Simulation summary

HSE06 predicts that Ru2SiGe (P21) has a computed band gap of 0.63 eV. In experiments on RuSi0.5Ge0.5 (alloy, P213), the band gap is 0.2 eV (electrical transport).
r2SCAN gives a neutral O vacancy (V_O) (site 1 of 2) in Zr8C4O3 (C2/m) (30-atom cell) a density of states within about 0.4 eV of the Fermi level of 0.326 states/eV per atom.
HSE06 gives a vanadium atom occupying a Zn lattice site (site 2 of 4) in cadmium mercury zinc telluride Cd3HgZn4Te8 (R3m) (1 in 12) a substitution energy of 0.03 eV.
r2SCAN predicts that the vanadium aluminum nitride V3AlN (Cmcm) has a bulk modulus of 192 GPa.
PET-MAD-S 1.6 (machine-learned potential) gives Ba8AuIn2 intermetallic (C2/m) (remark: without LO-TO splitting) a top optical phonon of 98 cm⁻¹.
PBEsol predicts that neutral antisite Mn on the Ir sublattice (Mn_Ir) (13-fold site) in Ti5MnIr6 intermetallic (Immm) (24-atom cell, from the pure elements) has a defect formation energy of 1.19 eV.
PBEsol predicts that a (100)-oriented surface of strontium nickel silicide SrNi2Si (Pmmn) (6.0 Å film) has a work function of 3.47 eV.
PBEsol predicts that RuFe2Al3 intermetallic (P4/mmm) has a lattice constant a of 2.907 Å, a lattice constant c of 8.617 Å, a density of 6.697 g/cm³, a mean distance to the nearest neighbour of 2.494 Å and a shortest distance between two atoms of 2.467 Å.
rVV10 predicts that a neutral O interstitial in HFeO2 (P1) (32-atom cell, from the pure elements) has a defect formation energy of 1.48 eV.
HSEsol predicts that a (001)-oriented film of calcium magnesium fluoride CaMgF4 (about 8 Å thick (on the ordered crystal's own axes)) has an electron affinity of 1.05 eV.
HSE06 predicts that InAlB4N6 (P3m1) has an energy of formation of -0.50 eV per atom.
HSE06 predicts that a neutral vanadium vacancy (Vac_V) (site 3 of 3) in tantalum vanadium carbide TaV5C6 (C2/m) (36-atom cell) has a density of states within about 0.4 eV of the Fermi level of 0.335 states/eV per atom.
r2SCAN gives the magnesium rhodium silicide Mg2Rh3Si (Cmmm) a density of states within about 0.4 eV of the Fermi level of 0.219 states/eV per atom.
BEEF-vdW predicts that a (010)-oriented surface of cesium zinc indium phosphide CsZnInP2 (C2/m) (8.3 Å film) (remark: doubtful: it includes the strain energy of another functional's geometry) has a surface energy of 0.44 J/m².
optB88-vdW gives an isolated sheet of LuScS2Br2 (Pmm2) (2 layers) a mean electron mass of 1.12 electron masses.
OFR2 gives Al substituting for Sn in ZrRu2Sn (Fm-3m) (1 in 8) (remark: doubtful: it includes the strain energy of another functional's geometry) a substitution energy of -0.52 eV.
r2SCAN predicts that a Sb atom occupying a Ge lattice site (Sb_Ge) (site 2 of 2) in Mg3In2Ge3N8 (P-4) (1 in 6) has a lattice constant a of 4.782 Å, a lattice constant c of 9.142 Å, a mean distance from the doped site to its 4 nearest neighbours of 2.073 Å and a change in volume per atom of 2.990 %.
HSE06+D3(BJ) predicts that Cl substituting for S (site 3 of 3) in TaMo3S6Se2 (P-6m2) (1 in 18) (remark: doubtful: it includes the strain energy of another functional's geometry) has a substitution energy of 1.29 eV.
r2SCAN gives a vanadium atom occupying a Mo lattice site (next to 8 Mo and 4 Ni) in Mo6PtNi intermetallic (P4/mmm) (1 in 24) a lattice constant a of 3.910 Å, a lattice constant c of 7.726 Å, a mean distance from the doped site to its 12 nearest neighbours of 2.705 Å and a change in volume per atom of -0.455 %.
r2SCAN gives a (001)-oriented surface of Hf6MnZn5 intermetallic (Immm) (13.7 Å film) a density of states within about 0.2 eV of the Fermi level of 0.696 states/eV per atom.
r²SCAN+rVV10 gives an isolated sheet of ZrSeTe (Cm) (1 layer) an electron affinity of 4.98 eV.
r2SCAN predicts that the zinc copper oxide Zn3CuO4 (Pm-3m) has a density of states within about 0.4 eV of the Fermi level of 0.182 states/eV per atom.
r2SCAN predicts that Ta substituting for Nb in A15 Nb3Ge (Pm-3n) (1 in 24) has a lattice constant a of 5.147 Å and a change in volume per atom of 0.020 %.
PBEsol gives V2Rh3 intermetallic (Immm) a lowest optical phonon at the zone centre (negative if imaginary) of 94.54 cm⁻¹.